DFT results

Q: What does r2SCAN+rVV10 give for a cobalt-on-vanadium substitution in calcium vanadium oxide CaV2O4 in I4_1/amd (1 of 8 replaced)?
A: The theoretical largest energy gap near the Fermi level is 0.273 eV and the theoretical energy gap between occupied and unoccupied states is 0.000 eV.
As measured, undoped CaV2O4 (Pnma) has an optical gap of 0.07 eV (onset of optical conductivity, optical conductivity from reflectivity).

Q: What does HISS give for intermetallic ScFe4Al8 in I4/mmm?
A: The N(E) within ~0.4 eV of EF is 0.290 states/eV per atom, the degree of spin polarisation around EF is -25.11 % and the highest spin moment of any atom is 2.664 μ_B.
In experiments on ScFe4Al8 (I4/mmm), the ordered moment is 1.23 μB (single crystal, for Fe, 8 K, single-crystal neutron diffraction).

Task: estimate the r²SCAN result for a gallium-on-silicon substitution (site 2 of 2) in Sn3Si3N8 in C2 (1 of 6 replaced).
Answer: lattice constant a 9.748 Å, lattice parameter b 7.115 Å, c-axis lattice parameter 6.776 Å, average nearest-neighbor distance at the 4-coordinate dopant site 1.986 Å and ΔV_atom/V_atom 1.663 %

Q: What does rVV10 give for a sheet of H2Cd2O3 in P-3m1 (2-layer slab)?
A: The electron affinity χ is 3.37 eV.

Q: What does r²SCAN give for the rubidium cobalt nickel sulfide Rb2CoNi2S4 in Fmmm?
A: The highest spin moment of any atom is 1.069 μ_B.

Task: estimate the PET-OMAD-S (machine-learned potential) result for neutral helium at an interstitial site in intermetallic PtAl8 in I4/mmm (27-atom simulation cell, Al-rich chemical potentials).
Answer: E_f 3.80 eV

Q: What does r2SCAN+rVV10 give for a sheet of Ge2SbS3 in P2_1/m (2-layer slab)?
A: The avg. NN distance rNN is 2.397 Å, the out-of-plane distance between the outermost atoms is 10.76 Å and the mean interlayer distance is 6.040 Å.

Task: estimate the PET-OMat-S (machine-learned potential) result for a neutral V vacancy (site 1 of 3) in V3RuRh4 in Amm2 (32-atom cell, from the pure elements).
Answer: E_f 2.61 eV

Q: What does HSE06 give for an aluminum-on-indium substitution (next to 4 Ag and 8 Ti) in intermetallic Ti4AgIn3 in Fmmm (1 of 12 replaced) (remark: doubtful: it includes the strain energy of another functional's geometry)?
A: The substitutional energy is -0.19 eV.

Q: What does SOGGA give for a Ca4N2ClI(11-20) slab in R-3m (d_slab = 7.4 Å)?
A: The ionisation energy is 3.28 eV.

Task: estimate the HSE06 result for a neutral vacancy on the hafnium sublattice in intermetallic HfTiZn2 in Fm-3m (32-atom host supercell, chemical potentials taken from the elemental phases) (remark: doubtful: it includes the strain energy of another functional's geometry).
Answer: E_f 1.70 eV

Q: What does PBEsol give for the strontium lanthanum palladium arsenide SrLaPd2As2 in P-3m1?
A: The volume is 22.4 Å^3/atom.